Simulation summary

Zr8NiPdGa2 (P422, tetragonal)
functional: AM05
density of states within about 0.4 eV of the Fermi energy: 1.225 states/eV per atom

MgZrRuRh (P-42m, tetragonal)
functional: r2SCAN
formation enthalpy: -0.59 eV atom⁻¹

gamma-MoNi3, +2.4% (001) biaxial strain
functional: PBEsol
cell volume per atom: 11.8 Å3/atom
experiment: unstrained MoNi3 (Pmmn): volume 11.90 Å³/atom (diffraction)

MgHg2ZnSe4 (C2)
functional: PBEsol
ρ: 6.331 g/cm3
mean nearest-neighbour (NN) spacing: 2.515 angstrom